Computed values

Formula, Space group, System, Method, Remark, Result, experiment
monoclinic Ru3NiGeSi3, #6, -, PW91, -, "near-Fermi-level density of states (DOS, window half-width ≈ 0.2 eV) 0.417 states/eV per atom", -
orthorhombic Mg2ZrSiO6, #25, -, PW91, doubtful: it includes the strain energy of another functional's geometry, heat of formation -2.70 eV atom⁻¹, -
trigonal Ga3As2Sb, #156, -, PBE+D3, doubtful: it includes the strain energy of another functional's geometry, heat of formation -0.26 eV atom⁻¹, -
SiC, P3m1, -, GFN1-xTB (tight binding), -, "C44 101.1 GPa; polycrystalline Poisson's ratio ν (Hill average) 0.238; speed of sound (longitudinal, polycrystalline) 11.30 km s⁻¹; transverse acoustic velocity v_T in polycrystalline form 6.623 km s⁻¹; Debye temperature derived from elastic moduli 969.0 K", "SiC (3C, F-43m): Debye temperature = 1200 K (300 K); SiC (phase not stated): Poisson's ratio = 0.16 (ceramic, hot pressed), longitudinal speed of sound = 11.82 km/s (ceramic, 293 K, sintered), transverse speed of sound = 7.8 km/s (ceramic, armour-grade tile, density 3.154 g/cm3, ultrasonic)"
cubic LaNiO3, #221, -, PBEsol, -, cell volume per atom 10.8 Å^3/atom, LaNiO3 (R-3c): volume = 11.30 Å³/atom (diffraction)
hexagonal NaSnP, #186, +3% (10-10) biaxial strain, AM05, doubtful, direction-averaged hole mass m_h (harmonic mean) 0.476 m_e, -
perovskite-type RbNbO3, #38, -, GW (G₀W₀@PBEsol), -, calculated band-gap energy 3.91 eV, -
ZrTaGe2, Pmmm, on the lattice of ZrTaSi2, PBE, -, bulk modulus 175 GPa, -
trigonal Sn2GeSeTe2, #164, -, BLYP, -, calculated E_g^dir 0.386 eV, -
CdTe, P6422, -, PBEsol, -, mass density 6.563 g cm⁻³; mean nearest-neighbour distance 2.837 angstrom; length of lattice vector a 4.526 angstrom; c-axis length 10.27 angstrom; avg. NN distance at the Cd site (2 neighbors) 2.837 angstrom, CdTe (F-43m): density = 5.86 g/cm³ (300 K)
trigonal SnGe7, #156, +3% (0001) biaxial strain, PBEsol, -, mean in-plane stress σ_∥ (positive = tensile) 3.912 GPa, -
cubic BaSr3F8, #221, -, PBE, -, "polycrystalline Poisson's ratio ν (Hill average) 0.296; speed of sound (longitudinal, polycrystalline) 4.808 km s⁻¹; transverse acoustic velocity v_T in polycrystalline form 2.590 km s⁻¹; Debye temperature derived from elastic moduli 330.4 K", -
hexagonal MoWS4, #187, "+1.6% (0001) biaxial strain, out-of-plane dimension fixed", optB88-vdW, -, direction-averaged hole mass m_h (harmonic mean) 0.687 m_e, -
Cu3Au-type Pt3Ge, -, -, r²SCAN, -, cell volume per atom 15.2 Å^3/atom, -
Ti2N2O, Cmc21, -, MACE-MPA-0 (machine-learned potential), -, bulk modulus 70 GPa, -
monoclinic MgZn2O3, #5, "C2 chemical order, 50% hetero-pairs", MACE-MPA-0 (machine-learned potential), -, cell volume per atom 12.3 Å^3/atom, -
ZnSnN2, Cm, -, r²SCAN, -, energy relative to the Pna21 ordering 119.9 meV/atom, -
orthorhombic SbB3N4, #44, -, PBE+D3(BJ), -, cell volume per atom 13.0 Å^3/atom, -
trigonal B2AsSb, #156, "-2.4% (0001) biaxial strain, out-of-plane dimension fixed", PW91, -, lowest zone-centre optic mode frequency (negative when imaginary) 106.6 cm⁻¹, -
FeB-type TiSi, #62, under uniaxial strain of -3% in the [100] direction, LDA, -, cell volume per atom 14.0 Å^3/atom, -
GeS2, -, "sheet, +1.6% biaxial strain in its plane", PBEsol, without LO-TO splitting, ω_max(Γ) 454 cm⁻¹, -
monoclinic RuCo3NiSi10, #8, under uniaxial strain of -2% in the [010] direction, PBEsol, -, cell volume per atom 12.9 Å^3/atom, -
TlAsF6, R-3, -, r²SCAN, doubtful, direction-averaged hole mass m_h (harmonic mean) 3.192 m_e, -
trigonal WMoN2, #164, -, LDA, -, "near-Fermi-level density of states (DOS, window half-width ≈ 0.4 eV) 0.365 states/eV per atom; E − E(P3m1 order, 12% unlike pairs) 0.509 meV/atom", -